C3H4F3NO (P21/c): calculated and measured properties

Volume
- calculated, r²SCAN+rVV10: 9.82 Å³/atom
- experiment: 10.55 Å³/atom (141 K, diffraction)